{"formula": "Ti3MnFe4Co4AlSi3", "sg": "P4/mmm", "xc": "DFT-r2SCAN", "remark": "the magnetic order is undecided", "largest local moment [μB]": 3.24, "magnetic polarization J [T]": 0.38, "magnitude of the spin polarisation P at the Fermi energy [%]": 100, "energy change from FM to the most stable non-FM ordering [meV per magnetic atom]": 2}
{"formula": "Ag11Mg11Fe3AlO3F39", "sg": "R3", "xc": "r2SCAN, by a search for non-collinear orders", "net moment μ_net with unconstrained spin directions [μB per formula unit]": 0.00}
{"formula": "CuMoTe2S6", "sg": "Pca21", "xc": "r2SCAN+rVV10", "volumetric mass density [g cm⁻³]": 4.77, "ΔE vs. competing phases [meV per atom]": 93, "cohesive energy (E_coh) [eV/atom]": 3.63, "Fermi-level density of states [per eV per atom]": 0.25}
{"formula": "ZnAl3O5", "sg": "P21/m", "xc": "DFT-r2SCAN", "net magnetic moment μ [μB per atom]": 0.00}
{"formula": "orthorhombic neodymium orthochromite", "observed": "optical gap 3.1 eV (at room temperature, from a Tauc plot of absorption, on a polycrystal)", "xc": "DFT-r2SCAN", "remark": "4f levels left out", "calculated band gap [eV]": 2.48}
{"formula": "Sc3InSe6", "sg": "Pna21", "xc": "r2SCAN+rVV10", "net magnetic moment μ [μB per atom]": 0.00}
{"formula": "Ti2Mn3Si", "sg": "P63/mmc", "xc": "DFT-r2SCAN", "ΔHf [eV/atom]": -0.38}
{"formula": "TlPd2TiO5", "sg": "Cmmm", "xc": "DFT-r2SCAN", "cell volume per atom [Å³/atom]": 12.9}
{"formula": "Cr5S8", "sg": "C2/m", "xc": "r2SCAN+rVV10", "remark": "the magnetic order is undecided", "net magnetic moment μ [μB per atom]": 0.62}
{"formula": "NiAuB", "sg": "P-3m1", "xc": "DFT-r2SCAN", "ΔHf [eV/atom]": -0.04}
{"formula": "Mo10P7", "sg": "P-6", "case": "ISPIN = 1", "xc": "r2SCAN+rVV10", "ΔHf [eV/atom]": -0.55}
{"formula": "CuWF8", "sg": "P-1", "xc": "r2SCAN+rVV10", "largest local moment [μB]": 0.74, "magnetic polarization J [T]": 0.00, "energy change from FM to the most stable non-FM ordering [meV per magnetic atom]": -37}